With MACE-MPA-0 (machine-learned potential), we obtain for HfSnSi2O8 [I-4m2, #119] (remark: without LO-TO splitting) a maximum zone-center phonon frequency (no LO-TO splitting) of 963 cm⁻¹.

Calculations on MnFeCo3Ni3 [R-3m, #166] with MEAM (force field) (remark: without LO-TO splitting) yield a maximum zone-center phonon frequency (no LO-TO splitting) of 313 cm⁻¹.

Calculations on L12 PdCu3 [Pm-3m] (-2% biaxial strain in the (001) plane) with PET-OMat-S (machine-learned potential) (remark: without LO-TO splitting) yield a maximum zone-center phonon frequency (no LO-TO splitting) of 243 cm⁻¹.

Calculations on ordered Sn0.25Si0.75O2 [Cmmm, #65] with PBEsol (remark: without LO-TO splitting) yield a maximum zone-center phonon frequency (no LO-TO splitting) of 890 cm⁻¹.

With PBE, we obtain for Mg2ZrO4 [Fd-3m] (remark: without LO-TO splitting) a maximum zone-center phonon frequency (no LO-TO splitting) of 742 cm⁻¹.

With r2SCAN, we obtain for NbW [Cmmm, #65] (same cell size and shape as VW) (remark: without LO-TO splitting) a maximum zone-center phonon frequency (no LO-TO splitting) of 311 cm⁻¹.

Calculations on Co2NiCu [I4/mmm] with MACE-MPA-0 (machine-learned potential) (remark: without LO-TO splitting) yield a maximum zone-center phonon frequency (no LO-TO splitting) of 243 cm⁻¹.

Calculations on Y2ZnSe4 [Fd-3m, #227] with r2SCAN (remark: without LO-TO splitting) yield a maximum zone-center phonon frequency (no LO-TO splitting) of 241 cm⁻¹.

Calculations on BaSnSO6 [F-43m, #216] with MACE-MPA-0 (machine-learned potential) (remark: without LO-TO splitting) yield a maximum zone-center phonon frequency (no LO-TO splitting) of 627 cm⁻¹.

With PBE, we obtain for CsCl-type TaMo ([001]–[110] shear strain: +1.8%) (remark: without LO-TO splitting) a maximum zone-center phonon frequency (no LO-TO splitting) of 222 cm⁻¹.

Calculations on ordered Mg0.75Zn0.25O [C2/m, #12] (+0.5% equibiaxial strain in (001)) with PBE (remark: without LO-TO splitting) yield a maximum zone-center phonon frequency (no LO-TO splitting) of 535 cm⁻¹.

Calculations on In2AsP [P-4m2] with PBEsol (remark: without LO-TO splitting) yield a maximum zone-center phonon frequency (no LO-TO splitting) of 299 cm⁻¹.

With PBE+D3(BJ), we obtain for ordered InTe0.5Se0.5 [R3m, #160] (remark: without LO-TO splitting) a maximum zone-center phonon frequency (no LO-TO splitting) of 209 cm⁻¹.

Measurements on unstrained ZnGeN2 (Pna21) find a highest zone-centre phonon of 785.9 cm⁻¹ (single crystal, polarized micro-Raman). Calculations on ZnGeN2 (zinc germanium dinitride) [P3m1, #156] (same cell size and shape as ZnSiN2) with PET-OMat-S (machine-learned potential) (remark: without LO-TO splitting) yield a maximum zone-center phonon frequency (no LO-TO splitting) of 823 cm⁻¹.

With PBE+D3(BJ), we obtain for GaAlAsSb [R3m, #160] (remark: without LO-TO splitting) a maximum zone-center phonon frequency (no LO-TO splitting) of 361 cm⁻¹.

Calculations on B2 ScPt [Pm-3m] with r2SCAN (remark: without LO-TO splitting) yield a maximum zone-center phonon frequency (no LO-TO splitting) of 163 cm⁻¹.